- Ca2GaSbO6 in P2_1/c, #14: DFT (r2SCAN) volume per atom 11.4 Å3/atom
- Zn2WMoN4 in P-6m2, #187: DFT (r2SCAN) volume per atom 9.8 Å3/atom
- CsLaTeCl2 in Cmcm, #63: r2SCAN+rVV10 volume per atom 38.8 Å3/atom
- Cs2Li2HfSe4 in C222, #21: r2SCAN+rVV10 volume per atom 31.0 Å3/atom
- KPu(SO4)2 in P-1: r2SCAN+U volume per atom 13.2 Å3/atom
- C5H6AuCl2N11 in P-1, #2: r2SCAN+rVV10 volume per atom 12.4 Å3/atom [experimental value: volume 12.93 Å³/atom (150 K, diffraction)]
- Mg2HfFe9 in R-3m: DFT (r2SCAN) volume per atom 14.0 Å3/atom
- Ti3AsN in Cmcm, #63: DFT (r2SCAN) volume per atom 13.2 Å3/atom
- ScNi2Al4 in Pnma: DFT (r2SCAN) volume per atom 14.8 Å3/atom
- IrPd3Pt12 in P4/mmm, #123: DFT (r2SCAN) volume per atom 15.1 Å3/atom
- Li2FeO3 in C2, #5: r2SCAN+U volume per atom 8.5 Å3/atom
- C9H11Cd2NO13 in P-1: r2SCAN+rVV10 volume per atom 9.4 Å3/atom